Calculations on MgCd5S6 (space group C222) with DFT (r2SCAN) (remark: without LO-TO splitting) yield a top zone-centre optical mode of 346 cm⁻¹.

With DFT (r2SCAN), we obtain for Ta10VCr (space group C2/m) (remark: without LO-TO splitting) a top zone-centre optical mode of 226 cm⁻¹.

With PET-OMAD-S (machine-learned potential), we obtain for In3AlN2SbP (space group Cm) (remark: without LO-TO splitting) a top zone-centre optical mode of 649 cm⁻¹.

Calculations on Li2SnO3 (space group Cmmm) (under uniaxial strain of +1.2% in the [100] direction) with DFT (r2SCAN) (remark: without LO-TO splitting) yield a top zone-centre optical mode of 635 cm⁻¹.

With DFT (PBEsol), we obtain for SrAg2Al2 (space group I4/mmm) (remark: without LO-TO splitting) a top zone-centre optical mode of 305 cm⁻¹.

With DFT (PBEsol), we obtain for PdAuIn2 (space group P-3m1) (remark: without LO-TO splitting) a top zone-centre optical mode of 197 cm⁻¹.

Calculations on ZrSSe (space group Pmn2_1) with rVV10 (remark: without LO-TO splitting) yield a top zone-centre optical mode of 305 cm⁻¹.

With PET-OMAD-S (machine-learned potential), we obtain for HfS2 (space group Fd-3m) (remark: without LO-TO splitting) a top zone-centre optical mode of 326 cm⁻¹. Measurements on HfS2 (P-3m1) find a highest zone-centre phonon of 338 cm⁻¹ (Raman at room temperature).

With DFT (r2SCAN), we obtain for Cd6SeTe5 (space group P-4m2) (remark: without LO-TO splitting) a top zone-centre optical mode of 171 cm⁻¹.

Calculations on Mg3TaN3 (space group Cmcm) (+2% (100) biaxial strain) with DFT (r2SCAN) (remark: without LO-TO splitting) yield a top zone-centre optical mode of 866 cm⁻¹.

Calculations on Rb2ThAu2Te4 (space group C2/m) (fixed K2ThAu2Te4 cell) with DFT (PBEsol) (remark: without LO-TO splitting) yield a top zone-centre optical mode of 156 cm⁻¹.

With DFT (LDA), we obtain for Pt2CuAl (space group Cmmm) (remark: without LO-TO splitting) a top zone-centre optical mode of 288 cm⁻¹.

Calculations on Ag2ZnSnS4 (space group Pc) (+1.5% biaxial strain in the (001) plane, other dimensions held) with DFT (r2SCAN) (remark: without LO-TO splitting) yield a top zone-centre optical mode of 341 cm⁻¹.

Calculations on CsNbO3 (space group R3m) with hybrid DFT (HSE06) (remark: without LO-TO splitting) yield a top zone-centre optical mode of 723 cm⁻¹.

With MACE-MPA-0 (machine-learned potential), we obtain for MgTlO6I (space group P312) (external pressure of 4 GPa) (remark: without LO-TO splitting) a top zone-centre optical mode of 656 cm⁻¹.

Calculations on Ta2MoCo (space group P4/mmm) with DFT (r2SCAN) (remark: without LO-TO splitting) yield a top zone-centre optical mode of 259 cm⁻¹.

Calculations on SnSTe (space group I2_12_12_1) (under uniaxial strain of -1% in the [100] direction) with DFT (r2SCAN) (remark: without LO-TO splitting) yield a top zone-centre optical mode of 325 cm⁻¹.

Calculations on KSnS3 (space group P-1) (-4.5% biaxial strain in the (001) plane) with DFT (r2SCAN) (remark: without LO-TO splitting) yield a top zone-centre optical mode of 478 cm⁻¹.

Calculations on Hg5S4Te (space group I-4m2) with SevenNet-0 (machine-learned potential) (remark: without LO-TO splitting) yield a top zone-centre optical mode of 240 cm⁻¹.

With hybrid DFT (HSE06), we obtain for Sc3Sn (space group P6_3/mmc) (fixed Ti3Sn cell) (remark: without LO-TO splitting) a top zone-centre optical mode of 343 cm⁻¹.

Calculations on SrAg2Ga (space group R-3m) with hybrid DFT (HSE06) (remark: without LO-TO splitting) yield a top zone-centre optical mode of 165 cm⁻¹.

Calculations on Sc2ZnAl (space group P4/mmm) (+3% (110) biaxial strain) with PET-OMAD-S (machine-learned potential) (remark: without LO-TO splitting) yield a top zone-centre optical mode of 267 cm⁻¹.

With rev-vdW-DF2, we obtain for Nb7Au (space group P4/mmm) (remark: without LO-TO splitting) a top zone-centre optical mode of 241 cm⁻¹.

With DFT (PBEsol), we obtain for AgC2N3 (space group Pnma) (under biaxial strain of +2% in the (001) plane, other dimensions fixed) (remark: without LO-TO splitting) a top zone-centre optical mode of 2336 cm⁻¹.

With DFT (r2SCAN), we obtain for Sr2MnO2Cl2 (space group I4/mmm) (under uniaxial strain of +1.6% in the [001] direction) (remark: without LO-TO splitting) a top zone-centre optical mode of 497 cm⁻¹.

Calculations on Ba3NiO4 (space group I4/mmm) (on the lattice of Ba3PtO4) with DFT (PBEsol) (remark: without LO-TO splitting) yield a top zone-centre optical mode of 522 cm⁻¹.

With hybrid DFT (HSE06), we obtain for SrSn5 (space group P6/mmm) (remark: without LO-TO splitting) a top zone-centre optical mode of 141 cm⁻¹.

With rVV10, we obtain for C2H3AgClN (space group P2_1/m) (external pressure of 3 GPa) (remark: without LO-TO splitting) a top zone-centre optical mode of 3038 cm⁻¹.

With PET-OMAD-S+D3(BJ) (machine-learned potential), we obtain for Ag2HgGeSe3Te (space group Cm) (at 2 GPa) (remark: without LO-TO splitting) a top zone-centre optical mode of 296 cm⁻¹.

With DFT (PBEsol), we obtain for Ru3PtAl4 (space group Pmmm) (remark: without LO-TO splitting) a top zone-centre optical mode of 355 cm⁻¹.

With DFT (PBEsol), we obtain for Al3NPAs (space group Imm2) (under uniaxial strain of +0.5% in the [010] direction) (remark: without LO-TO splitting) a top zone-centre optical mode of 505 cm⁻¹.

With DFT (PBEsol), we obtain for normal spinel MgAl2O4 (remark: without LO-TO splitting) a top zone-centre optical mode of 742 cm⁻¹. As measured, it has a highest zone-centre phonon of 782 cm⁻¹ (cubic spinel, single crystal, Raman spectroscopy).